Computed values

DFT (LDA) gives InGa2AlSe6 (R3, No. 146) (-3% strain along [0001], no Poisson relaxation) an energy difference ΔE with respect to the unstrained lattice of 7.873 meV per atom and a uniaxial stress σ (positive in tension) of -3.853 GPa.
GFN1-xTB (tight binding) gives GeSi11 (P-4m2, No. 115) (biaxially strained by +2.4% in the (001) plane) a computed band gap of 0.26 eV.
RPBE predicts that InAl2Sb3 (I-4m2) has a volume of 32.8 Å³ per atom.
DFT-PBEsol predicts that SnGe5S6 (Pm, No. 6) has a heat of formation of -0.31 eV atom⁻¹.
In experiments on In0.5Ga0.5N (alloy, wurtzite, P63mc), the band gap is 1.75 eV (film, 295 K, optical absorption). DFT-PBE gives ordered In0.5Ga0.5N (P3m1, No. 156) (uniaxial strain ε = -4.5% along [1-100]) (remark: doubtful: the gap is so narrow that the bands may be crossed or inverted) a computed minimum direct energy gap of 0.093 eV.
AM05 gives ThFe2 (Fd-3m) (on the lattice of ThOs2) a computed band gap of 0.00 eV.
When unstrained In0.25Ga0.75Sb (alloy, F-43m) is measured, the band gap is 0.5 eV (polycrystal, 300 K, electrical and optical). DFT-r2SCAN gives ordered In0.25Ga0.75Sb (P3m1, No. 156) (biaxially strained by +3% in the (0001) plane) a computed band gap of 0.00 eV.
DFT-PBEsol gives In6AlAs4Sb3 (R3m, No. 160) (biaxially strained by -1% in the (0001) plane) a volume of 30.2 Å³ per atom.
PBE+D3(BJ) predicts that In2SeS (P-6m2) (P-6m2 order with 0% unlike pairs) has a volumetric mass density of 5.105 g/cm3, a mean distance to the closest neighbouring atom of 2.598 angstrom, a lattice parameter along the a axis of 3.958 angstrom and a length of lattice vector c of 32.66 angstrom.
DFT-PBE gives TiNbRu2 (P4/mmm) a density of electronic states g(E) within roughly 0.2 eV on either side of the Fermi level of 0.807 states/eV per atom and an average Fermi velocity of 3.282 10⁵ m/s.
DFT-PBEsol predicts that B2 ZnPd (Pm-3m, No. 221) has a computed band gap of 0.00 eV.
DFT-r2SCAN gives K3Li2VF9 (Amm2, No. 38) a computed lowest unoccupied minus highest occupied band energy on the Brillouin-zone sampling grid (can exceed the band gap, 0 if smaller than 0.1 eV) of 0.00 eV.
LAK gives Al4Sb3Bi (Cm) (remark: doubtful: it includes the strain energy of another functional's geometry) a heat of formation of -0.13 eV atom⁻¹.
MACE-MPA-0 (machine-learned potential) gives La3ScO6 (P3m1, No. 156) (remark: without LO-TO splitting) a highest optical phonon frequency at Γ of 606 cm^-1.
DFT-r2SCAN gives MnNi2O4 (Fd-3m, No. 227) a maximum spin magnetic moment on a single atom of 3.730 Bohr magnetons.
Experimentally, unstrained K2WO4 (C2/m) has a volume of 18.36 Å³/atom (diffraction). DFT-PBEsol gives K2WO4 (C2/m, No. 12) (biaxially strained by -0.8% in the (001) plane) a volume of 17.9 Å³ per atom.
DFT-PBEsol predicts that CoCu (P-6m2) has a net spin moment of 0.77 μ_B/atom.
DFT (LDA) predicts that SbAs (R3m, No. 160) has a density of electronic states g(E) within roughly 0.2 eV on either side of the Fermi level of 0.071 states/eV per atom.
DFT-PBEsol predicts that In2MnPbTe4 (I-42m, No. 121) has a computed band gap of 0.00 eV.
AM05 predicts that SrBi2Ta2O9 (I4/mmm) (at 2 GPa) has a me* of 0.40 m₀.
PET-OMat-S (machine-learned potential) predicts that ordered Zr0.5Ti0.5N (R-3m, No. 166) has a volume of 10.9 Å³ per atom.
DFT (LDA) predicts that FeCoB (Ima2, No. 46) has a net spin moment of 0.92 μ_B/atom.
PBE+D3(BJ) predicts that SbGaSe2Te (Cm, No. 8) (+3.6% strain along [001], no Poisson relaxation) has a mean distance to the closest neighbouring atom of 2.734 angstrom and a shortest Ga–X distance (X in the first shell) of 2.617 angstrom.
PBE+D3(BJ) gives MgSn5O6 (Pm, No. 6) a heat of formation of -1.42 eV atom⁻¹.
PET-OMat-S (machine-learned potential) predicts that ordered Zr0.2Ti0.8N (R-3m, No. 166) (biaxially strained by -0.8% in the (10-10) plane) has an energy difference ΔE with respect to the unstrained lattice of 1.997 meV per atom and a mean in-plane stress σ∥ (positive = tensile) of -3.976 GPa.
DFT-PBEsol gives PdNiSi2 (P2_1/m, No. 11) (biaxially strained by +1.5% in the (001) plane) a density of electronic states g(E) within roughly 0.4 eV on either side of the Fermi level of 0.290 states/eV per atom, an energy difference ΔE with respect to the unstrained lattice of 5.867 meV per atom and a mean in-plane stress σ∥ (positive = tensile) of 4.671 GPa.
RPBE gives NaNbOH3 (P-1, No. 2) (at 6 gigapascals) a computed band gap of 0.00 eV.
DFT-PBEsol predicts that Ti7NbN8 (C2/m, No. 12) (uniaxial strain ε = +1% along [100]) has a computed band gap of 0.00 eV.
In experiments on Ru (P63/mmc), the shear modulus is 172.6 GPa and the Young's modulus is 414 GPa (static). RPBE predicts that Ru (Fm-3m) has a density of electronic states g(E) within roughly 0.2 eV on either side of the Fermi level of 1.136 states/eV per atom, an average Fermi velocity of 6.551 10⁵ m/s, an isotropic shear modulus μ (Hill approximation) of 182.6 GPa, a polycrystalline Young's modulus (Hill) of 452.5 GPa, a stiffness matrix element C11 of 452.2 GPa and a stiffness matrix element C12 of 207.0 GPa.
DFT-PBE predicts that SrScCu10 (P6/mmm, No. 191) (uniaxial strain ε = -1.5% along [0001]) has a density of electronic states g(E) within roughly 0.4 eV on either side of the Fermi level of 0.516 states/eV per atom, an energy difference ΔE with respect to the unstrained lattice of 1.337 meV per atom and a uniaxial stress σ (positive in tension) of -2.179 GPa.
DFT-PBE gives ordered In0.4Ga0.6Sb (R3m, No. 160) (biaxially strained by -2% in the (0001) plane) a lattice parameter along the a axis of 4.427 angstrom, a length of lattice vector c of 55.95 angstrom, a volumetric mass density of 5.496 g/cm3, a mean distance to the closest neighbouring atom of 2.711 angstrom, a shortest Ga–X distance (X in the first shell) of 2.684 angstrom and a distance from gallium to the furthest atom in its first coordination sphere of 2.705 angstrom.
DFT-r2SCAN predicts that CoPd3Ge2 (Amm2) has a density of electronic states g(E) within roughly 0.2 eV on either side of the Fermi level of 0.531 states/eV per atom, an electron spin polarization in an energy window around EF of -23.16 % and a maximum spin magnetic moment on a single atom of 2.011 Bohr magnetons.